PBE+D3 run on cubic SrF2 finished: cell volume per atom = 16.5 Å3/atom [experimental value: volume 16.26 Å³/atom (diffraction)]